LaNiInGa [Cmmm] by MACE-MPA-0 (machine-learned potential) (remark: without LO-TO splitting) → highest zone-center phonon 205 cm⁻¹
GeSi5 [C2/m], -1% uniaxial strain along [010] by PBEsol → energy relative to the unstrained cell 0.991 meV/atom, uniaxial stress, positive in tension -1.556 GPa
LiNbO3 [C2/m] by HSE06@PBE → calculated band gap 5.6 eV; vs lab value: LiNbO3 (R3c): optical gap 3.7 eV (single crystal)
ordered VSe0.25Te1.75 [P3m1] by LDA (remark: doubtful: it includes the strain energy of another functional's geometry) → formation energy -0.3 eV per atom
MoS2, 2D sheet, uniaxial strain of +1.5% in the sheet plane, transverse to the shortest primitive vector, no Poisson relaxation by SCAN → electron affinity 4.5 eV
BaLaCo2O6 [P4/mmm], under biaxial strain of -1% in the (001) plane by MACE-MPA-0 (machine-learned potential) → volume 12 Å³ per atom
ZnFeO2 [P4/mmm] by r2SCAN → magnetic moment 1.0 μB per atom
face-centered cubic Ir, under an applied pressure of 3 GPa by GFN1-xTB (tight binding) → volume 15 Å³ per atom; vs lab value: Ir (Fm-3m) at ambient pressure: volume 14.15 Å³/atom (diffraction)
Zr2PbSiO8 [I-4m2], under uniaxial strain of +0.8% in the [001] direction by PBEsol → lattice constant a 6.751 Å, lattice constant c 6.547 Å, density 6.073 g/cm³, mean distance to the nearest neighbour 1.884 Å, shortest distance from Si to its first shell of neighbours 1.660 Å, longest distance from Si to its first shell of neighbours 1.660 Å
LaNi2P2 [I4/mmm] by PBEsol → density of states within about 0.2 eV of the Fermi level 0.363 states/eV per atom, Drude plasma energy (mean over directions) 4.069 eV, Drude plasma energy (in the basal plane) 3.874 eV, Drude plasma energy (along c) 4.435 eV, resistivity times mean free path, ρλ (mean over directions) 14.99 10⁻¹⁶ Ω m², resistivity times mean free path, ρλ (in the basal plane) 16.64 10⁻¹⁶ Ω m²
BiFeO3 [R3c] by WC (remark: not the ground state) → magnetic moment 0.6 μB per atom; vs lab value: BiFeO3 (perovskite): saturation moment per atom 0.01 μB (in a saturating field, 5 K, weak ferromagnetism of canted antiferromagnet, epitaxial film, SQUID magnetometry)
Co2FeAl [Fm-3m] by PBE → mean Fermi velocity 6.383 10⁵ m/s, largest spin moment on one atom 2.741 μB; vs lab value: CoFe0.5Al0.5 (Pm-3m): ordered moment 2.68 μB (film, 10 nm, for Fe, 300 K, XMCD sum rules)